{"formula": "ZrSiC2", "sg": "#160", "case": "+2.4% (0001) biaxial strain", "xc": "HSE06@PBE", "calculated lowest direct bandgap [eV]": 1.926}
{"formula": "HfSi2GeO8", "sg": "#8", "xc": "AM05", "calculated lowest direct bandgap [eV]": 3.560}
{"formula": "barium lead hafnium oxide (BaPbHf2O6)", "sg": "#123", "case": "pressurized to 5 GPa", "xc": "DFT-LDA", "calculated lowest direct bandgap [eV]": 3.655}
{"formula": "wurtzite Si0.5Ge0.5", "xc": "PBE0", "calculated lowest direct bandgap [eV]": 1.837}
{"formula": "Bi4S3Te3", "case": "sheet, +3% uniaxial strain in its plane, at right angles to a shortest lattice vector", "xc": "HSE06 hybrid DFT", "calculated lowest direct bandgap [eV]": 1.714}
{"formula": "barium lead tin oxide (BaPbSn2O6)", "sg": "#38", "case": "-1.5% (100) biaxial strain", "xc": "HSE06@PBE", "calculated lowest direct bandgap [eV]": 3.674}
{"formula": "scandium indium gallium oxide (ScIn2GaO6)", "sg": "#187", "case": "pressurized to 4 GPa", "xc": "DFT-LDA", "calculated lowest direct bandgap [eV]": 1.823}
{"formula": "ordered YSc0.5In0.5N2", "sg": "#12", "case": "+2% (100) biaxial strain", "xc": "DFT-LDA", "calculated lowest direct bandgap [eV]": 1.419}
{"formula": "Bi5SbTe9", "case": "sheet, +0.5% biaxial strain in its plane", "xc": "DFT-LDA", "calculated lowest direct bandgap [eV]": 1.093}
{"formula": "hexagonal zinc(II) selenide", "xc": "HSE06@PBE", "calculated lowest direct bandgap [eV]": 2.337, "lab value": "band gap 2.8 eV (wurtzite, 300 K, direct)"}
{"formula": "copper indium scandium oxide (Cu2InScO4)", "sg": "#164", "xc": "HSEsol", "calculated lowest direct bandgap [eV]": 3.019}
{"formula": "titanium tin sulfide (TiSn2S6)", "case": "two-dimensional crystal", "xc": "DFT-LDA", "calculated lowest direct bandgap [eV]": 0.833}
{"formula": "LiPSe2", "sg": "#9", "case": "(100) plane strained biaxially by +2.4%, remaining dimensions unchanged", "xc": "HSE06@PBE", "calculated lowest direct bandgap [eV]": 1.910}
{"formula": "Cu2InGaO4", "sg": "P-3m1", "xc": "GW (G₀W₀@PBEsol)", "calculated lowest direct bandgap [eV]": 2.011}
{"formula": "ordered Hf0.5Ti0.5O2", "sg": "#115", "case": "constrained to the HfSnO4 lattice", "xc": "GW (G₀W₀@PBE)", "calculated lowest direct bandgap [eV]": 3.770}
{"formula": "CuAu-ordered Ga2AsSb", "sg": "P-4m2", "xc": "PBE0", "calculated lowest direct bandgap [eV]": 1.169, "lab value": "GaAs0.5Sb0.5 (alloy, F-43m): band gap 0.81 eV"}
{"formula": "PbTe", "case": "sheet", "xc": "HSE06@PBE", "calculated lowest direct bandgap [eV]": 1.461}
{"formula": "ordered Sn0.5Ge0.25Si0.25O2", "sg": "#10", "xc": "GW (G₀W₀@PBE)", "calculated lowest direct bandgap [eV]": 3.303}
{"formula": "potassium lanthanum fluoride", "sg": "#187", "xc": "HSE06 hybrid DFT", "calculated lowest direct bandgap [eV]": 7.916}
{"formula": "LaScAl2O6", "sg": "I-42m", "xc": "DFT (PBEsol)", "calculated lowest direct bandgap [eV]": 3.099}
{"formula": "ordered BaZr0.5Ti0.5O3", "sg": "#225", "xc": "DFT-LDA", "calculated lowest direct bandgap [eV]": 2.232}
{"formula": "TiGeO4", "sg": "#115", "xc": "DFT (PBEsol)", "calculated lowest direct bandgap [eV]": 1.781}
{"formula": "fergusonite lanthanum niobate", "xc": "HSE06@PBE", "calculated lowest direct bandgap [eV]": 5.791, "lab value": "band gap 4.35 eV (monoclinic fergusonite, powder, UV-vis diffuse reflectance)"}
{"formula": "cesium lanthanum molybdenum oxide (CsLaMoO5)", "sg": "#129", "case": "pressurized to 3 GPa", "xc": "HSE06@PBE", "calculated lowest direct bandgap [eV]": 5.042}